Within r2SCAN, the (010) surface of MnZnF4 in P21/c (9.6 Å film) (remark: not the ground state) is found to have a total magnetic moment per atom of 0.83 μ_B/atom.

Within PBEsol, the (110) surface of tetragonal AlMn2Si in #123 (8.1 Å thick film) is found to have a total magnetic moment per atom of 0.91 μ_B/atom.

Within optPBE-vdW, the (100) surface of monoclinic Cr2Y2CSi2 in #12 (4.3 Å thick film) is found to have a total magnetic moment per atom of 0.98 μ_B/atom.

The (110) surface of cubic InPd2Gd in #225 (9.5 Å thick film) was studied in r2SCAN, where its total magnetic moment per atom equals 1.81 μ_B/atom.

Within HSE06, the (001) surface of NiBi2O6 in P42/mnm (19.5 Å film) is found to have a total magnetic moment per atom of 0.11 μ_B/atom.

The (10-10) surface of trigonal Ti2WO6 in #162 (17.2 Å thick film) was studied in r2SCAN, where its total magnetic moment per atom equals 0.22 μ_B/atom.

The (311) surface of L12 Pt3V (7.0 Å thick film) was studied in HSE06, where its total magnetic moment per atom equals 0.39 μ_B/atom.

Within HSE03, the (11-20) surface of hexagonal NiCo2Ir in #187 (3.9 Å thick film) is found to have a total magnetic moment per atom of 1.60 μ_B/atom.

Within PBEsol, the (010) surface of Ti2VSi2Ge in Cmmm (6.4 Å film) is found to have a total magnetic moment per atom of 0.08 μ_B/atom.

The (10-11) surface of rhombohedral Al4Co2Rh in #166 (10.4 Å thick film) was studied in vdW-DF, where its total magnetic moment per atom equals 0.09 μ_B/atom.

The (101) surface of tetragonal Ni4CoFe5 in #83 (8.9 Å thick film) was studied in HSE06, where its total magnetic moment per atom equals 2.07 μ_B/atom.

The (100) surface of orthorhombic Mn2La3N5 in #71 (7.2 Å thick film) was studied in HISS (remark: not the ground state), where its total magnetic moment per atom equals 0.66 μ_B/atom.

A 2D form of hexagonal MnBr2 in #186 (1 monolayer) was studied in HSE06, where its total magnetic moment per atom equals 1.67 μ_B/atom.

Within PBEsol, CoPt2Ni in I4/mmm is found to have a total magnetic moment per atom of 0.80 μ_B/atom.

rhombohedral Mn3Si in #166 was studied in LDA, where its total magnetic moment per atom equals 1.21 μ_B/atom.

Within PBEsol, Fe4NiInGa in Cm is found to have a total magnetic moment per atom of 1.26 μ_B/atom.

Within PBEsol, a film with its surfaces parallel to the (001) planes of Cr2CoTe4 (slab thickness of about 12 Å, indexed in the ordered cell, Te atoms nearest the surface replaced with S) is found to have a total magnetic moment per atom of 0.99 μ_B/atom.

Within PBEsol+SOC, Fe3RhPd2 in Cmmm is found to have a total magnetic moment per atom of 1.64 μ_B/atom.

The (001) surface of layered perovskite NiK2F4 (6.5 Å thick film) was studied in sX-LDA (remark: not the ground state), where its total magnetic moment per atom equals 0.29 μ_B/atom.

Within HISS, the (110) surface of tetragonal Ni4Pt4CoFe in #99 (5.6 Å thick film) (remark: doubtful: the cells may be in different spin or electronic states, so their differences needn't come from the stated change) is found to have a total magnetic moment per atom of 1.13 μ_B/atom.

La2CoCuO6 in R-3 was studied in r2SCAN (remark: doubtful), where its total magnetic moment per atom equals 0.20 μ_B/atom.

Within PBEsol, a (100) film of Ti3PdAl2 (about 10 Å thick ({110} on the underlying tetragonal axes), with Ga for the outermost Al) is found to have a total magnetic moment per atom of 0.17 μ_B/atom.

Within PBEsol, orthorhombic Ga2CrSb2 in #72 is found to have a total magnetic moment per atom of 0.39 μ_B/atom.

monoclinic Co8Si3Ge in #6 was studied in PBEsol, where its total magnetic moment per atom equals 0.16 μ_B/atom.

Within PBEsol, the (001) surface of LaFeSi2 in Cmcm (4.0 Å film) is found to have a total magnetic moment per atom of 0.40 μ_B/atom.

MnB4 in Pnnm was studied in HISS, where its total magnetic moment per atom equals 0.15 μ_B/atom.

Within rev-vdW-DF2, tetragonal GaCoRuV in #99 is found to have a total magnetic moment per atom of 0.21 μ_B/atom. In the lab, GaCoRuV (alloy, Pm-3m) shows a saturation moment per atom of 0.21 μB (5 K, VSM magnetisation isotherm up to 40 kOe).

Within PBEsol, the (10-11) surface of Co3Ge2 in R-3m (16.6 Å film) is found to have a total magnetic moment per atom of 0.25 μ_B/atom.

Within HSE06, YVGe in P4/nmm is found to have a total magnetic moment per atom of 0.19 μ_B/atom.

Within r2SCAN, RhNi3 in Pm-3m is found to have a total magnetic moment per atom of 0.85 μ_B/atom.

Within PBEsol, MoFeCo3 in P1 (remark: doubtful: it relaxed to a cell whose proportions differ from the given one's by over 8%) is found to have a total magnetic moment per atom of 1.00 μ_B/atom.

inverse Heusler AlCoMn2 in #216 was studied in HSE06 (remark: doubtful), where its total magnetic moment per atom equals 0.49 μ_B/atom. In experiments on AlCoMn2 (F-43m), the saturation moment per atom is 0.5 μB (inverse Heusler).